Computed values

| Compound | expt. | Functional | Remark | Highest-frequency Γ mode without LO–TO splitting [cm-1] |
|---|---|---|---|---|
| CrVO4-type TiPO4 | highest zone-centre phonon 1138 cm⁻¹ (single crystal, 295 K, Raman scattering) | r2SCAN+U | without LO-TO splitting | 1137 |